Simulation summary

K2Sr2Pt (R-3m) by r2SCAN+rVV10 → energy of formation -0.34 eV/atom
Li3Pd2 (R-3m) by PBEsol → energy of formation -0.34 eV/atom
Co3 Mn1 Sc1 Si1 (P3m1) by r2SCAN → energy of formation -0.37 eV/atom
RbBF4 (F-43m) by r2SCAN → energy of formation -3.22 eV/atom; vs lab value: RbBF4 (Pnma): formation enthalpy -3.247 eV/atom
Mg1 Pt1 (P2$_{1}$3) by r2SCAN → energy of formation -0.76 eV/atom; vs lab value: formation enthalpy -157 kJ/mol, or -0.816 eV per atom (give or take 0.022, at 298 K, by solution calorimetry)
LiTlO2 (Pnma) by r2SCAN → energy of formation -1.27 eV/atom
Na3Pt2B (P4/mbm) by r2SCAN → energy of formation -0.26 eV/atom
Br6 Ge1 Mg1 Rb2 (P2$_{1}$/c) by r2SCAN+rVV10 → energy of formation -1.51 eV/atom
K1 O4 Rb1 W1 (C2/m) by r2SCAN → energy of formation -2.37 eV/atom
Cu2 Ge1 Sb1 Sr1 (P4/nmm) by PBEsol → energy of formation -0.44 eV/atom
Se1 Zn1 by r2SCAN+rVV10 → energy of formation -0.82 eV/atom; vs lab value: formation enthalpy -163 kJ/mol (298 K)
Pb7 Rh1 (R$\bar{3}$) by r2SCAN → energy of formation 0.00 eV/atom
B5 O24 P5 Pb4 (R3) by r2SCAN → energy of formation -2.10 eV/atom
Cl1 F1 O3 S1 (P2$_{1}$) by r2SCAN+D4 → energy of formation -1.03 eV/atom
Rb2Cu2GeS4 (C222) by rev-vdW-DF2 → energy of formation -0.70 eV/atom
Na2 O3 Ti1 (C2/m) by r2SCAN → energy of formation -2.65 eV/atom; vs lab value: Na2 O3 Ti1 (phase not stated): formation enthalpy -1551.6 kJ/mol (298.15 K)
Ca1 H1 Si1 (R$\bar{3}$m) by r2SCAN → energy of formation -0.53 eV/atom
Li2MgHg (Fm-3m) by r2SCAN → energy of formation -0.26 eV/atom
I6 Pb2 Zn1 (Pm) by r2SCAN+rVV10 → energy of formation -0.68 eV/atom
Sc2AlO3(BO3) (P21/m) by r2SCAN → energy of formation -3.38 eV/atom
ordered W$_{0.5}$Mo$_{0.5}$Te$_{1.5}$Se$_{0.5}$ (Pm) by optB86b-vdW → energy of formation -0.26 eV/atom
Be2 Rh1 (I4/mmm) by PBEsol → energy of formation -0.52 eV/atom
Au1 N2 Th2 (I4/mmm) by r2SCAN → energy of formation -1.59 eV/atom
Rh1 Sn1 (P6$_{3}$/mmc) by PBEsol → energy of formation -0.46 eV/atom